Simulation summary

With r2SCAN+rVV10, we obtain for Ge2ZrF8 in C2/m (-0.5% uniaxial strain along [010]) an energy difference ΔE with respect to the unstrained lattice of 0.254 meV atom⁻¹ and a tension-positive uniaxial stress of -0.615 GPa.
With r2SCAN+D3(BJ), we obtain for As2Te3 in C2/m (remark: doubtful: a label or description may not fit the structure that was computed) a K_0 of 35 GPa. In the lab, As2Te3 (R-3m) shows a bulk modulus of 37 GPa (295 K, synchrotron powder XRD in a diamond anvil cell).
With DFT (PBEsol), we obtain for CaCsI3 in No. 63 a formation energy per atom of -1.8 eV per atom.
Calculations on Mn2Fe3Pt5 in P4/mmm (on the lattice of Mn2Fe3Ni5) with DFT (r2SCAN) (remark: doubtful: it relaxed to a cell whose proportions differ from the given one's by over 8%) yield a density of electronic states g(E) within roughly 0.2 eV on either side of the Fermi level of 0.507 states/eV per atom, a spin polarisation in the vicinity of the Fermi level of -23.47 %, a G_H of 165.7 GPa, an E_Hill of 446.6 GPa, an elastic tensor component C11 of 745.9 GPa and an elastic tensor component C12 of 248.9 GPa.
With DFT (PBEsol), we obtain for Sn2PbSr3O9 in No. 164 (at p = 8 GPa) a calculated electronic band gap of 0.8 eV.
Calculations on BiZnSrF in No. 129 (+1.5% biaxial strain in (001), no Poisson relaxation) with Hartree-Fock yield an energy difference ΔE with respect to the unstrained lattice of 4.287 meV atom⁻¹ and a half-trace of the in-plane stress tensor (compression negative) of 1.679 GPa.
Calculations on HgVS2 in Pmc21 (no spin) with HSE06+D3(BJ) yield a calculated electronic band gap of 0.0 eV.
Calculations on UPt2In in Fm-3m with r2SCAN+SOC (remark: not the ground state) yield a magnetic moment per atom of 0.5 μB/atom.
Calculations on hexagonal Be3N2 with DFT (r2SCAN) yield a directionally averaged hole effective mass (harmonic mean) of 0.775 m₀.
Calculations on CdPbSn2S4 in No. 65 with vdW-DF-cx (remark: without LO-TO splitting) yield an ω_max(Γ) of 244 cm-1.
Calculations on SrFeCr2O8 in P-3m1 (-1% uniaxial strain along [11-20]) with DFT (PBEsol) yield a density of electronic states g(E) within roughly 0.4 eV on either side of the Fermi level of 0.256 states/eV per atom, a spin polarisation in the vicinity of the Fermi level of -97.81 %, a maximum spin magnetic moment on a single atom of 3.414 μB, an energy difference ΔE with respect to the unstrained lattice of 0.337 meV atom⁻¹ and a tension-positive uniaxial stress of -0.800 GPa.
With N12, we obtain for NiMn2PdPt2Fe2 in No. 12 (remark: doubtful: it includes the strain energy of another functional's geometry) a formation energy per atom of 0.0 eV per atom.